Al at the Sn position in Cu3Sn in P63/mmc (on 1 of 6 sublattice sites) was studied in DFT-PBE, where its average DOS within approximately ±0.4 eV of the Fermi level equals 0.279 states/eV per atom.

A sheet of HfZrSnSe6 in P312 (2-layer-thick film) was studied in PBE+D3(BJ), where its cleaving energy equals 0.40 J/m^2.

SnGe7Se8 in Cm was studied in r2SCAN+rVV10, where its calculated largest gap near EF equals 1.052 eV and its calculated HOMO-LUMO energy gap ΔEHL equals 1.052 eV.

Within optB88-vdW, the (110) surface plane of β-brass (CuZn) (10.3 Å thick film) is found to have a work function φ of 4.47 eV.

Within MACE-MPA-0 (machine-learned potential), AlP3O9 in Cc is found to have a ΘD (elastic) of 661.2 K.

A neutral Cd-site vacancy in Ti2Cd in I4/mmm (supercell of 27 atoms, under titanium-rich conditions) was studied in DFT-r2SCAN, where its defect formation energy equals 1.41 eV.

Within MACE-MPA-0 (machine-learned potential), Si at the Ga position in ScGaAl2O6 in R3 (on 1 of 4 sublattice sites) is found to have an energy of substitution of -1.29 eV.

Within PBE+D3(BJ), a sheet of HfZrSe3Te in Pm (1-layer) is found to have a cleaving energy of 0.44 J/m^2.

HfZrC2 in R-3m was studied in DFT-PBEsol, where its formation enthalpy equals -0.98 eV per atom.

Within DFT-PBE, P substituting for S in a sheet of TiS2 (1 in 24) is found to have an energy of substitution of 2.05 eV.

Ga4AsP3 in P-43m was studied in PBE+D3(BJ), where its average volume per atom equals 21.3 A^3/atom.

Within LDA (VWN), the (111) surface plane of La3Sn in Pm-3m (11.7 Å thick film) is found to have an average DOS within approximately ±0.2 eV of the Fermi level of 1.445 states/eV per atom.

Within LAK, the (110) surface of TiSiO4 in Imm2 (4.9 Å film) is found to have an ionization potential (IP) of 6.39 eV.

Within DFT (LDA), Se at the P position (site 6 of 6) in GaAl5P6 in Pm (on 1 of 12 sublattice sites) (remark: doubtful) is found to have a total spin magnetic moment of the cell of 0.000 μ_B and a largest single-site spin moment (m_max) of 0.000 μ_B.

A neutral N-site vacancy (next to 4 Nb and 2 Ta) in TaNb3N4 in Cm (24-atom simulation cell) was studied in DFT-r2SCAN, where its average DOS within approximately ±0.4 eV of the Fermi level equals 0.249 states/eV per atom.

The (010) surface plane of Al4P2AsSb in Cm (8.1 Å thick film) was studied in DFT-PBE, where its conduction band minimum below the vacuum level equals 4.22 eV.

Within PBE+D3(BJ), MoVS4 in Pmma (remark: doubtful) is found to have an average DOS within approximately ±0.4 eV of the Fermi level of 0.466 states/eV per atom.

Al2B3N5 in Imm2 was studied in DFT-PBEsol, where its cell length a equals 2.752 Å, its length of lattice vector b equals 13.71 Å, its lattice parameter c equals 4.009 Å, its ρ_calc equals 3.436 g/cm3, its mean NN distance equals 1.637 Å and its average distance between Al and its 4 nearest neighbours equals 1.845 Å.

The (100) surface plane of umangite (Cu3Se2) (6.2 Å thick film) was studied in DFT-r2SCAN (remark: doubtful: it includes the strain energy of another functional's geometry), where its E_surf equals 1.09 J/m^2.

The (010) surface plane of InAl3As4 in Cm (8.2 Å thick film) was studied in HSE06@PBE, where its calculated band gap equals 1.80 eV.

The (110) surface plane of CdTe (11.4 Å thick film) was studied in DFT-PBE, where its ionization potential (IP) equals 5.22 eV. When it is measured, the ionisation energy is 5.8 eV ((110) face).

The (110) surface plane of In2Si2O7 in C2/m (10.4 Å thick film) was studied in HSE06@PBE, where its ionization potential (IP) equals 8.68 eV.

Ti2MoWS8 in Pm was studied in GFN1-xTB (tight binding) (remark: doubtful: it relaxed to a cell whose proportions differ from the given one's by over 8%), where its bulk elastic modulus equals 56 GPa.

Within HSE06@PBE, the (11-20) surface of MgZnSSe in P3m1 (12.1 Å film) is found to have an ionization potential (IP) of 6.73 eV.

Within DFT-PBEsol, the (10-10) surface plane of Ta2GaC MAX phase (8.0 Å thick film) is found to have an E_surf of 3.09 J/m^2.

Pb at the In position (site 1 of 2) in In2Ga2SSe3 in P3m1 (25% Pb substitution) was studied in PBEsol+D3 (remark: doubtful), where its total spin magnetic moment of the cell equals 0.211 μ_B and its largest single-site spin moment (m_max) equals 0.070 μ_B.

Within DFT-r2SCAN, the (11-20) surface of Ba2N in R-3m (5.9 Å film) (remark: doubtful: it includes the strain energy of another functional's geometry) is found to have an E_surf of 0.38 J/m^2.

SnGe3 in P3m1 was studied in DFT-r2SCAN, where its cell length a equals 4.161 Å, its lattice parameter c equals 6.882 Å, its ρ_calc equals 5.417 g/cm3, its mean NN distance equals 2.514 Å and its average distance between Ge and its 4 nearest neighbours equals 2.544 Å.

Within DFT-PBEsol, Ag substituting for Ni in NiB in Cmcm (1 in 12) is found to have a cell length a of 2.959 Å, a length of lattice vector b of 7.382 Å, a lattice parameter c of 2.982 Å, a mean dopant-site bond length (CN = 7) of 2.283 Å and a ΔV_atom/V_atom of 3.881 %.

Ti3F6Br2Cl4 in C2/m was studied in r2SCAN+D3(BJ)-ATM, where its formation enthalpy equals -2.66 eV per atom.

The (110) surface plane of CdSe in Fm-3m (9.9 Å thick film) was studied in DFT-PBE, where its average DOS within approximately ±0.2 eV of the Fermi level equals 0.199 states/eV per atom.

Within MS2, the (10-10) surface plane of NaLi2H3 in P-3m1 (13.1 Å thick film) is found to have an ionization potential (IP) of 4.39 eV.